Volume: calculated and measured

SrAuSb (P63/mmc)
- calculated, DFT-LDA: 26.4 Å³/atom
- calculated, PET-OMat-S (machine-learned potential): 28.96 Å³/atom
- calculated, PET-OMAD-S (machine-learned potential): 27.23 Å³/atom
- calculated, r2SCAN meta-GGA: 28.27 Å³/atom
- calculated, HSE06 hybrid DFT: 28.26 Å³/atom
- calculated, HISS: 28.12 Å³/atom
- calculated, DFT (PBEsol): 27.29 Å³/atom
- calculated, r²SCAN+rVV10: 27.68 Å³/atom
- lab: 27.40 Å³/atom (diffraction)

AlCl3 (C2/m)
- calculated, PBE+D3(BJ): 22.37 Å³/atom
- calculated, DFT (PBE): 26.7 Å³/atom
- calculated, PBE0: 26 Å³/atom
- calculated, r2SCAN meta-GGA: 23.37 Å³/atom
- calculated, HSE06 hybrid DFT: 26.01 Å³/atom
- calculated, revPBE+D3: 21.99 Å³/atom
- calculated, r²SCAN+D3: 22.18 Å³/atom
- calculated, DFT (PBEsol): 24.19 Å³/atom
- lab: 22.09 Å³/atom (diffraction)

C8H7BaNO5 (P-1)
- calculated, r²SCAN+rVV10: 10.04 Å³/atom
- lab: 10.49 Å³/atom (295 K, diffraction)

Pr2MoB2O9 (P-1)
- calculated, r2SCAN meta-GGA: 12.92 Å³/atom
- calculated, r²SCAN+rVV10: 12.71 Å³/atom
- calculated, HSE06 hybrid DFT: 13.01 Å³/atom
- lab: 12.74 Å³/atom (291 K, diffraction)

Ba3Te4O11 (P-1)
- calculated, r²SCAN+rVV10: 18.08 Å³/atom
- calculated, HSE06 hybrid DFT: 19.06 Å³/atom
- calculated, r2SCAN meta-GGA: 18.71 Å³/atom
- lab: 18.23 Å³/atom (diffraction)

C6F8 (P21/c)
- calculated, r²SCAN+D4: 12.34 Å³/atom
- lab: 12.88 Å³/atom (100 K, diffraction)

C4H6LiN3O6 (P-1)
- calculated, r²SCAN+rVV10: 8.75 Å³/atom
- lab: 9.40 Å³/atom (293 K, diffraction)
- lab: 9.56 Å³/atom (298 K, diffraction)

Ce3Tl (Pm-3m)
- calculated, DFT (PBE): 28.63 Å³/atom
- calculated, r2SCAN meta-GGA: 29.52 Å³/atom
- lab: 31.46 Å³/atom (diffraction)